First-principles data

According to DFT (r2SCAN), Pd$_8$Bi$_2$Sb (space group C2/m, no. 12) has a states at the Fermi level per eV per atom of its element (Pd 4d) of 0.30, a states at the Fermi level per eV per atom of its element (Bi 6s) of 0.066, a states at the Fermi level per eV per atom of its element (Bi 6p) of 0.48, a states at the Fermi level per eV per atom of its element (Sb 5s) of 0.16 and a states at the Fermi level per eV per atom of its element (Sb 5p) of 0.38.
Measurements on Tb2O3 (C2/m) find a volume of 14.19 Å³/atom (diffraction). At the DFT (r2SCAN) level, B-type diterbium trioxide shows a volume of 14.0 Å³ per atom.